Simulation summary

| Crystal | Symmetry | Case | Functional | Result | experiment |
|---|---|---|---|---|---|
| Pb2MgF6 | R3 | - | HSE06 | computed band-gap energy 5.83 eV | - |
| Na8Fe3S8 | C2 | - | r2SCAN | mass per unit volume 2.48 g/cc; energy above the lowest-energy combination of other phases 15 meV atom⁻¹; cohesive energy per atom 3.52 eV atom⁻¹ | - |
| Ba2ZrTiO6 | Fm-3m | - | r2SCANh | atomic volume 13.6 Å³ per atom | - |
| MgP2O4F4 | #5 | NM calculation | r2SCAN+U | atomic volume 14.8 Å³ per atom | - |
| TaNi3 | P4/mmm | - | r2SCAN | atomic volume 12.0 Å³ per atom | TaNi3 (Pmmn): volume 12.22 Å³/atom (diffraction) |
| Fe2Ni5Si (iron nickel silicide) | #123 | - | r2SCAN | magnetization M 1.00 μ_B/atom | - |
| LaZrSb (lanthanum zirconium antimonide) | #139 | - | r2SCAN | compression modulus 72 GPa | - |
| RbLi2P (rubidium lithium phosphide) | #59 | - | LAK | computed minimum vertical gap between the valence and conduction bands 1.49 eV | - |
| Fe4VO8 | C2/m | - | r2SCAN+U | atomic volume 11.0 Å³ per atom | - |
| intermetallic TiRh4Al3 | #139 | - | r2SCAN | mass per unit volume 8.24 g/cc; energy above the lowest-energy combination of other phases 13 meV atom⁻¹; cohesive energy per atom 5.76 eV atom⁻¹; DOS at E_F 0.55 per eV per atom | - |
| Ce2YScO6 (cerium yttrium scandium oxide) | #14 | - | r2SCAN | formation enthalpy -3.74 eV atom⁻¹ | - |
| BaNiO2 (barium nickel oxide) | #63 | - | r2SCAN+U | atomic volume 15.7 Å³ per atom | volume 15.58 Å³/atom (diffraction) |